Computed values

1. trippkeite (copper(II) metaarsenite): RPBE (remark: it relaxed far from the starting structure; in its own antiferromagnetic order) magnetic moment per atom 0.0 μB/atom; vs expt.: net moment 0.15 μB/atom (at 1.85 K, by SQUID magnetometry, on randomly oriented crystals)
2. MnV2O4 (space group Fd-3m): BEEF-vdW magnetic moment per atom 0.1 μB/atom; vs expt.: saturation moment per atom 0.3 μB (spinel)
3. orthorhombic CsGdCdSe3 (space group Cmcm): optB88-vdW (remark: in its own antiferromagnetic order) magnetic moment per atom 0.0 μB/atom
4. GdPd (space group Cmcm): BEEF-vdW (remark: in its own antiferromagnetic order) magnetic moment per atom 0.0 μB/atom
5. half-Heusler GdPdBi: revPBE (remark: in its own antiferromagnetic order) magnetic moment per atom 0.0 μB/atom
6. orthorhombic GdNi (space group Cmcm): rev-vdW-DF2 (remark: in its own antiferromagnetic order) magnetic moment per atom 0.0 μB/atom; vs expt.: saturation moment per atom 3.6 μB (orthorhombic CrB type, earlier magnetization measurement)
7. triclinic K2Mn(SO4)2·2H2O (space group P-1): MS2 (remark: in its own antiferromagnetic order) magnetic moment per atom 0.0 μB/atom
8. gadolinium gallium garnet (Gd3Ga5O12): vdW-DF2 (remark: in its own antiferromagnetic order) magnetic moment per atom 0.0 μB/atom
9. tetragonal manganese germanium diarsenide (space group I-42d): SCAN (remark: in its own antiferromagnetic order) magnetic moment per atom 0.0 μB/atom
10. inverse spinel nickel ferrite (space group Imma): PBE0 magnetic moment per atom 0.3 μB/atom; vs expt.: NiFe2O4 (inverse spinel, Fd-3m): saturation moment per atom 0.329 μB (extrapolated to 0 K)
11. rutile nickel fluoride: revTPSS (remark: in its own antiferromagnetic order) magnetic moment per atom 0.0 μB/atom
12. stannite copper cobalt tin sulfide: HSE06+D3 (remark: D3 may have made this false; in its own antiferromagnetic order) magnetic moment per atom 0.0 μB/atom
13. Cr2GaC (space group P63/mmc): LAK (remark: in its own antiferromagnetic order) magnetic moment per atom 0.0 μB/atom
14. cubic CeRu4P12 (space group Im-3): DFT-PBE magnetic moment per atom 0.0 μB/atom
15. schreibersite (triiron phosphide): vdW-DF3-opt2 magnetic moment per atom 1.4 μB/atom; vs expt.: saturation moment per atom 1.381 μB (magnetization extrapolated to infinite field and 0 K)
16. orthorhombic La4FeSb2S10 (space group Pbcm): DFT-r2SCAN (remark: in its own antiferromagnetic order) magnetic moment per atom 0.0 μB/atom
17. szomolnokite (FeSO4·H2O) (space group C2/c): r2SCAN0 (remark: in its own antiferromagnetic order) magnetic moment per atom 0.0 μB/atom
18. orthorhombic EuZnGeS4 (space group Fddd): BLYP (remark: in its own antiferromagnetic order) magnetic moment per atom 0.0 μB/atom
19. Sc5Ga3 (space group P63/mcm): MS2 magnetic moment per atom 0.0 μB/atom
20. PrFe4P12 (space group Im-3): PBE0 (remark: 4f moments left out) magnetic moment per atom 0.0 μB/atom
21. B2 TiCo (space group Pm-3m): vdW-DF2 magnetic moment per atom 0.4 μB/atom
22. alpha-VIr (space group Cmmm): DFT-PBE magnetic moment per atom 0.0 μB/atom
23. FeB-type LaSi (space group Pnma): DFT-r2SCAN magnetic moment per atom 0.0 μB/atom
24. α-titanium silicon carbide: BLYP magnetic moment per atom 0.0 μB/atom
25. B27-titanium monoboride: BEEF-vdW magnetic moment per atom 0.0 μB/atom
26. Ni2TiAl (space group Fm-3m): AM05 magnetic moment per atom 0.0 μB/atom
27. O3-LiVO2: optB86b-vdW (remark: in its own antiferromagnetic order) magnetic moment per atom 0.0 μB/atom
28. Mn3B4 (space group Immm): DFT-PBEsol magnetic moment per atom 0.3 μB/atom
29. monoclinic iron phosphorus trisulfide (space group C2/m): revPBE (remark: in its own antiferromagnetic order) magnetic moment per atom 0.0 μB/atom
30. δ-MoN (space group P63mc): OFR2 magnetic moment per atom 0.0 μB/atom
31. tetragonal Na2Ti2As2O (space group I4/mmm): r2SCAN+rVV10 (remark: in its own antiferromagnetic order) magnetic moment per atom 0.0 μB/atom
32. pyrite-type manganese ditelluride: RPBE (remark: in its own antiferromagnetic order) magnetic moment per atom 0.0 μB/atom